DFT results

Compound & Symmetry & System & Functional & Remark & Result & experiment \\
\hline
rhombohedral In2Te & #166 & at 8 GPa & r2SCAN meta-GGA & - & lowest optical-branch frequency at the BZ center (negative for an imaginary mode) 60.63 cm⁻¹ & - \\
rhombohedral NaAgF6 & #148 & +2% strain along the [1-100] axis, no transverse cell relaxation & HSE06 hybrid DFT & - & calculated E_g (direct) 3.634 eV & - \\
rhombohedral Sc2InS & #160 & - & DFT (PBEsol) & without LO-TO splitting & highest phonon wavenumber at q = 0 (without LO–TO splitting) 368 cm⁻¹ & - \\
Heusler Co2FeSi & - & -2.4% [001] uniaxial strain & LAK & - & DOS near E_F (about ±0.2 eV) 0.143 states/eV per atom; degree of spin polarisation around E_F 93.24 %; maximum local spin moment 3.121 μB & unstrained Co2FeSi (L2_1 full Heusler, Fm-3m): ordered moment 2.6 μB (for Fe, 300 K, XMCD at L2) \\
rhombohedral MgHg4S3Te2 & #160 & - & r²SCAN+rVV10 & - & ΔH_f -0.35 eV atom⁻¹ & - \\
hexagonal Na2CdZnP2 & #187 & - & PET-OMat-S (machine-learned potential) & without LO-TO splitting & highest phonon wavenumber at q = 0 (without LO–TO splitting) 328 cm⁻¹ & - \\
Sn7SSe5Te & R3m & on the lattice of Ge7SSe5Te & DFT (PBEsol) & - & DOS near E_F (about ±0.4 eV) 0.156 states/eV per atom & - \\
monoclinic Na2HgSnSSe3 & #8 & - & DFT (PBEsol) & - & Debye temperature from elastic constants 109.1 K & - \\
trigonal SiGe & #156 & at 6 GPa & HSE06 hybrid DFT & - & lowest optical-branch frequency at the BZ center (negative for an imaginary mode) 60.09 cm⁻¹ & - \\
orthorhombic PbGe3O8 & #65 & - & DFT (PBEsol) & - & Debye temperature from elastic constants 544.9 K & - \\
trigonal NbMoSi2 & #156 & cell parameters taken from NbMoAs2 & r2SCAN meta-GGA & doubtful: the average over energy may be far from the value at the Fermi level itself, and can even change the other way & DOS near E_F (about ±0.2 eV) 0.639 states/eV per atom & - \\
K2Ag2TiSe4 & C222 & - & rMS-RPBEl & - & average volume per atom 29.7 Å³/atom & - \\
tetragonal Co4Ga3Ge & #123 & - & DFT-LDA & - & magnetic moment per atom 0.14 μ_B/atom & - \\
monoclinic Cu3Sn4 & #12 & shear strain of +1.12% between the [100] and [010] directions & r2SCAN meta-GGA & - & DOS near E_F (about ±0.2 eV) 0.340 states/eV per atom; E(ε) − E(0) 0.271 meV atom⁻¹; shear stress component 0.379 GPa & - \\
gupeiite (Fe3Si) & - & -2.4% strain along the [001] axis, no transverse cell relaxation & LDA+SOC & - & calculated band gap 0.00 eV & unstrained Fe3Si (Fm-3m): band gap 0 eV (metallic, no gap) \\
rhombohedral NaLi2SbBr6 & #148 & - & r2SCAN meta-GGA & without LO-TO splitting & highest phonon wavenumber at q = 0 (without LO–TO splitting) 262 cm⁻¹ & - \\
monoclinic SrH2Se2 & #12 & - & PET-MAD-S 1.6+D3(BJ) (machine-learned potential) & - & average volume per atom 24.3 Å³/atom & - \\
orthorhombic CdZnSeTe & #25 & +3% biaxial strain parallel to (001), zero out-of-plane strain & HSE06 hybrid DFT & - & calculated band gap 1.32 eV & - \\
trigonal Sn2GeS5Se & #156 & - & r²SCAN+rVV10 & - & ΔH_f -0.45 eV atom⁻¹ & - \\
tetragonal K2Ca2BiAs & #99 & - & MACE-MPA-0 (machine-learned potential) & - & mixing enthalpy with respect to P4/nmm KCaAs and P4/nmm KCaBi 10.07 meV atom⁻¹ & - \\
W2RuCu & Cmmm & - & LDA (VWN) & doubtful & Fermi velocity averaged over the Fermi surface 4.793 10⁵ m/s & - \\
V4CN & C2/m & - & DFT (PBEsol) & - & calculated band gap 0.00 eV & - \\
tetragonal Ti2MnIr2CuGa2 & #115 & - & DFT (PBEsol) & - & average volume per atom 13.4 Å³/atom & - \\
hexagonal ZrS2 & #186 & +1% [11-20] uniaxial strain & PET-OMat-S+D3(BJ) (machine-learned potential) & - & lowest optical-branch frequency at the BZ center (negative for an imaginary mode) 29.63 cm⁻¹ & - \\